Computed values

We ran DFT-LDA on ZnCd₃S₃Te [P3m1] (+1.5% isotropic strain within the (0001) plane) and found that its E_strain is 3.227 meV per atom and its mean in-plane stress (negative in compression) is 1.355 GPa.
We ran hybrid DFT (HSE06) on In2Al2AsSb3 [Pmm2] (on the lattice of In2Ga2AsSb3) and found that its calculated lowest direct band-gap energy E_dir is 0.988 eV.
When HfSnO₃ [R3m] is calculated with v2-sregTM, the calculated E_g is 2.78 eV.
When Ga₂AuZr [P4/mmm] is calculated with DFT (PBEsol), the polycrystalline shear modulus in the Voigt-Reuss-Hill approximation is 55.63 GPa, the VRH Young's modulus is 146.0 GPa, the second-order elastic constant C11 is 189.2 GPa, the second-order elastic constant C12 is 112.9 GPa, the second-order elastic constant C13 is 93.63 GPa and the second-order elastic constant C33 is 190.7 GPa.
We ran HISS on WGe2 [P6222] and found that its highest Γ-point phonon frequency of the simulation cell is 269.5 cm^-1.
In experiments on unstrained Pd2Ta (Immm), the volume is 15.36 Å³/atom (diffraction). When Pd₂Ta [Immm] (-0.75% uniaxial deformation along [001]) is calculated with DFT (r2SCAN), the average volume per atom is 15.5 Å^3/atom.
When BeMg₂Te₃ [Cc] is calculated with PBEsol+D3(BJ), the average volume per atom is 28.1 Å^3/atom.
When LaRu2In2C [P4/mmm] is calculated with DFT (PBEsol), the density of states N(E) averaged over approximately E_F ± 0.2 eV is 0.549 states/eV per atom, the polycrystalline shear modulus in the Voigt-Reuss-Hill approximation is 85.00 GPa, the VRH Young's modulus is 212.8 GPa, the second-order elastic constant C11 is 290.6 GPa, the second-order elastic constant C12 is 116.1 GPa and the second-order elastic constant C13 is 86.03 GPa.
We ran EAM (force field) on L10 AlTi (-2% uniaxial deformation along [001]) and found that its E_strain is 2.563 meV per atom and its axial stress under uniaxial loading (tensile positive) is -2.359 GPa.
We ran HISS on In₂TiZrSc₂ [P3̄m1] (remark: doubtful: the reference from which the result counts may be unsound) and found that its energy of mixing ΔE_mix (reference states: ScZrIn and ScTiIn, both in space group P63/mmc) is -34.67 meV per atom.
When GeAlGaO₄ [Cc] is calculated with DFT (PBEsol), the average volume per atom is 14.1 Å^3/atom.
When Nb2PdC [R-3m] is calculated with SevenNet-0 (machine-learned potential), the polycrystalline shear modulus in the Voigt-Reuss-Hill approximation is 50.78 GPa, the VRH Young's modulus is 140.6 GPa, the second-order elastic constant C11 is 271.6 GPa, the second-order elastic constant C12 is 143.4 GPa, the second-order elastic constant C13 is 178.2 GPa and the second-order elastic constant C33 is 282.9 GPa.
When Fe6Al3VSi2 [Cmmm] (+1.6% uniaxial strain along [001], other dimensions held) is calculated with DFT (r2SCAN), the density of states N(E) averaged over approximately E_F ± 0.4 eV is 0.710 states/eV per atom, the E_strain is 3.315 meV per atom and the axial stress under uniaxial loading (tensile positive) is 6.052 GPa.
When orthorhombic Cu₂GeSe₃ (-1% isotropic strain within the (001) plane) is calculated with PET-MAD-S 1.6 (machine-learned potential), the E_strain is 0.911 meV per atom and the mean in-plane stress (negative in compression) is -0.678 GPa.
When Zr8Se3S [Imm2] is calculated with DFT (r2SCAN), the D_calc is 6.408 g/cm^3, the mean nearest-neighbor separation is 2.734 Å, the a-axis length is 3.493 Å, the lattice parameter b is 24.45 Å, the c lattice constant is 6.061 Å and the average distance from S to its 6 nearest neighbors is 2.696 Å.
When CuCa₂O₃ [Immm] is calculated with BEEF-vdW, the density of states N(E) averaged over approximately E_F ± 0.2 eV is 0.130 states/eV per atom.